Computed values

- GaIrMgSr in No. 160: rVV10 volume 24.1 Å³ per atom
- GaN, (10-10) biaxial strain, ε = -2%: TM volume 11.1 Å³ per atom [experiment: unstrained GaN (P63mc): volume 11.52 Å³/atom (diffraction)]
- MnLa2Ba in No. 160: LDA (remark: doubtful: it relaxed to a cell whose proportions differ from the given one's by over 8%) volume 31.2 Å³ per atom
- MgRh2NiC in P4/mmm: SCAN+rVV10 volume 12.1 Å³ per atom
- SnTiO3 in P21/m: PET-OMAD-S (machine-learned potential) volume 14.1 Å³ per atom
- Bi2Ca2Ba in No. 164: r2SCAN volume 40.8 Å³ per atom
- YLaCN2O2 in No. 156, under 15 GPa: PBEsol volume 13.5 Å³ per atom
- SnFeMn2 in No. 216: PET-OMat-S (machine-learned potential) volume 13.5 Å³ per atom